Computed values

alpha-PbO2-type SnO2 (Pbcn), -4.5% biaxial strain in the (100) plane by r²SCAN -> d_max from Sn to its first coordination shell 2.108 Å, strain perpendicular to the (100) plane 5.094 %
tetragonal ordered Cd0.5Hg0.5Te (No. 123) by LDA (VWN) -> density of electronic states g(E) within roughly 0.2 eV on either side of the Fermi level 0.508 states/eV per atom, average electron speed at the Fermi level 6.559 10⁵ m/s
tetragonal TaCo4Al5 (No. 123), +0.5% biaxial strain in the (001) plane by MACE-MPA-0 (machine-learned potential) -> energy relative to the unstrained structure 0.565 meV/atom, average of the two in-plane principal stresses (tension taken as positive) 1.437 GPa
rhombohedral RbLaO2 (No. 166) by MS2 -> reciprocal of the direction-averaged inverse hole effective mass 1.278 m0
MgCdHgSe3 (C2221), on the lattice of MgCdHgS3 by r2SCAN+D4 -> calculated direct band gap 1.776 eV
VFe2 (I4/mmm) by SevenNet-0 (machine-learned potential) -> minimum optical phonon frequency ω_min at the Γ point (imaginary modes negative) 170.3 cm⁻¹
ilmenite-type zinc metatitanate, +1% biaxial strain in the (0001) plane by r²SCAN (remark: doubtful) -> reciprocal of the direction-averaged inverse hole effective mass 1.484 m0
NpAsS (P4/nmm), +1% biaxial strain in the (001) plane by r²SCAN -> total magnetic moment per atom 1.3 μ_B/atom
monoclinic Cu2HgGeSe3Te (No. 8), +2.4% uniaxial strain along [010] by vdW-DF-cx -> density of electronic states g(E) within roughly 0.2 eV on either side of the Fermi level 0.070 states/eV per atom
triclinic C28H30O2S2 (No. 2) by rVV10 -> mean atomic volume 9 Å3/atom [experimental value: volume = 9.95 Å³/atom (293 K, diffraction)]
hexagonal hafnium(II) oxide (No. 189) by r²SCAN -> cell parameter a 5.208 Å, c-axis lattice parameter 3.177 Å, ρ_calc 12.98 g/cc, average nearest-neighbour interatomic distance 2.161 Å, distance from oxygen to the closest atom in its first coordination shell 2.122 Å, d_max from O to its first coordination shell 2.240 Å
rhombohedral InB4N3P2 (No. 160) by GGA-PBEsol -> density of electronic states g(E) within roughly 0.2 eV on either side of the Fermi level 0.100 states/eV per atom